## orthorhombic Mn3Pd3Au2 (#65)
DFT-r2SCAN results
average volume per atom: 15.5 Å³/atom

## orthorhombic V5Ru6Zn (#65)
DFT-r2SCAN results
average volume per atom: 13.3 Å³/atom

## orthorhombic GaGeTe3 (#36)
r²SCAN+rVV10 results
average volume per atom: 29.7 Å³/atom

## triclinic La2CuRuO6 (#2)
r²SCAN+U results
average volume per atom: 12.5 Å³/atom

## Y2WC2 (P42/mnm)
DFT-r2SCAN results
average volume per atom: 16.2 Å³/atom

## tetragonal NaCmTiO4 (#129)
DFT-r2SCAN results
average volume per atom: 12.8 Å³/atom

## Rb2NaYBr6 (P21/c)
r²SCAN+rVV10 results
average volume per atom: 33.6 Å³/atom

## tetragonal ScZr2Zn5 (#139)
DFT-r2SCAN results
average volume per atom: 17.0 Å³/atom

## Ti2MnFe3 (P63/mmc)
DFT-r2SCAN results
average volume per atom: 13.5 Å³/atom

## Na2AgAcCl6 (R3)
r²SCAN+rVV10 results
average volume per atom: 26.8 Å³/atom

## Sc3Au2Ga (P4/mmm)
DFT-r2SCAN results
average volume per atom: 19.2 Å³/atom

## orthorhombic LaZrGa3 (#63)
DFT-r2SCAN results
average volume per atom: 21.9 Å³/atom

## TaNbVRu (P4mm)
DFT-r2SCAN results
average volume per atom: 15.6 Å³/atom

## Hf2V4Zn3C3 (C2/c)
DFT-r2SCAN results
average volume per atom: 12.8 Å³/atom

## Mg2IrZn (Cmcm)
DFT-r2SCAN results
average volume per atom: 16.5 Å³/atom

## monoclinic Tl2PbPu3O12 (#5)
DFT-r2SCAN results
average volume per atom: 16.9 Å³/atom

## rhombohedral CaPd2Au (#166)
DFT-r2SCAN results
average volume per atom: 19.1 Å³/atom

## monoclinic La5Au2 (#15)
DFT-r2SCAN results
average volume per atom: 33.0 Å³/atom

## tetragonal Rb2MnV2O7 (#136)
r²SCAN+U results
average volume per atom: 18.2 Å³/atom

## RbNa2B6O10Cl (P212121)
DFT-r2SCAN results
average volume per atom: 12.8 Å³/atom
measured: volume = 12.81 Å³/atom (296 K, diffraction)

## rhombohedral NaCr(CO3)2 (#148)
r²SCAN+U results
average volume per atom: 10.2 Å³/atom

## V6PdGe (Pm-3)
DFT-r2SCAN results
average volume per atom: 13.7 Å³/atom

## hexagonal Li10N3At (#187)
DFT-r2SCAN results
average volume per atom: 13.6 Å³/atom

## Na3Li3Cr2F12 garnet
r²SCAN+U results
average volume per atom: 11.5 Å³/atom
measured: volume = 11.71 Å³/atom (diffraction)

## Cs2Zn2PuTe4 (C2/m)
r²SCAN+rVV10 results
average volume per atom: 35.7 Å³/atom

## orthorhombic NdNi4Si (#65)
DFT-r2SCAN results
average volume per atom: 13.8 Å³/atom

## Hf8RhCu3 (P4/mmm)
DFT-r2SCAN results
average volume per atom: 18.6 Å³/atom

## rhombohedral K3Pm3NpS8 (#166)
r²SCAN+rVV10 results
average volume per atom: 28.6 Å³/atom

## NaNb2O4(PO4) (P212121)
DFT-r2SCAN results
average volume per atom: 13.5 Å³/atom
measured: NaNb2O4(PO4) (P21): volume = 13.29 Å³/atom (diffraction)

## orthorhombic CsLiLa2O4 (#63)
DFT-r2SCAN results
average volume per atom: 17.8 Å³/atom

## tetragonal Sc5SnBi4 (#87)
r²SCAN+rVV10 results
average volume per atom: 26.5 Å³/atom

## tetragonal Sr2Ir4ZnSb3 (#115)
DFT-r2SCAN results
average volume per atom: 21.1 Å³/atom